Computed values

Formula & Space group & Theory & Static k value & observed \\
\hline
NiCr2GeO6 & R3 & r2SCAN+U and HSE06 & 10 & - \\
SrSbF5 & Pbcm & DFT-r2SCAN & 9 & - \\
Cr1 F4 Sb1 & No. 31 & r2SCAN+U and HSE06 & 9 & - \\
BaP3 (barium phosphide) & No. 12 & r2SCAN and r2SCAN+rVV10 & 14 & - \\
Bi2S3 & R-3m & r2SCAN and r2SCAN+rVV10 & 54 & Bi2S3 (Pnma): static permittivity = 100 (single crystal) \\
barium metasilicate & No. 15 & DFT-r2SCAN & 8 & BaSiO3 (P212121): static permittivity = 11.1 (polycrystal, 92.4% dense, Hakki-Coleman resonator) \\
Ba7Nb3O15 (barium niobium oxide) & No. 1 & r2SCAN and HSE06 & 23 & - \\
Cr1 P1 S3 Se1 & No. 12 & r2SCAN+rVV10 and HSE06 & 8 & - \\
Li8TaNb7O24 (lithium tantalum niobium oxide) & No. 146 & DFT-r2SCAN & 35 & - \\
BiAlS3 (bismuth aluminum sulfide) & No. 14 & r2SCAN and r2SCAN+rVV10 & 21 & - \\
Ag2 Al1 B1 S4 & No. 82 & DFT-r2SCAN & 8 & - \\
AgZnInSe3 & Cm & r2SCAN and r2SCAN+rVV10 & 11 & - \\
Ba1 Ca2 O9 Si3 & No. 2 & DFT-r2SCAN & 10 & - \\
Sm2ReO5 (samarium rhenium oxide) & No. 85 & DFT-r2SCAN & 18 & - \\
S14 Si2 Y6 Zn1 & No. 143 & DFT-r2SCAN & 18 & - \\
Cr3 O24 P6 W1 & No. 1 & r2SCAN+U and HSE06 & 15 & - \\
dibarium trisilicate & No. 4 & DFT-r2SCAN & 8 & Ba2Si3O8 (P21/c): static permittivity = 8.2 (polycrystal, 98.6% dense, Hakki-Coleman resonator) \\
sodium orthosilicate & No. 2 & DFT-r2SCAN & 6 & - \\
sodium iron arsenide & No. 129 & r2SCAN and PBEsol+U & 26 & - \\
C1 F1 N2 Y1 & No. 11 & DFT-r2SCAN & 11 & - \\
Na6MnTe4 (sodium manganese telluride) & No. 186 & r2SCAN+rVV10 and HSE06 & 9 & - \\
palladium(II) fluoride & No. 14 & r2SCAN and r2SCAN+rVV10 & 6 & - \\
erbium aluminum borate & No. 155 & DFT-r2SCAN & 10 & - \\
B2 H11 Li1 N2 & No. 14 & r2SCAN and r2SCAN+rVV10 & 4 & - \\
nickel pyrovanadate & No. 12 & r2SCAN+U and HSE06 & 37 & - \\
B1 S2 Tl1 & No. 166 & DFT-r2SCAN & 18 & - \\
Sr3Al3NbSi2O14 & P321 & DFT-r2SCAN & 11 & - \\
Cl1 F3 K1 Sb1 & No. 61 & DFT-r2SCAN & 9 & - \\
Mg14CdZnO16 (magnesium cadmium zinc oxide) & No. 47 & DFT-r2SCAN & 12 & - \\
LuY7O12 & I212121 & DFT-r2SCAN & 13 & - \\
BaMgTe2 (barium magnesium telluride) & No. 62 & r2SCAN and r2SCAN+rVV10 & 19 & - \\
copper(I) phosphate & No. 164 & DFT-r2SCAN & 14 & - \\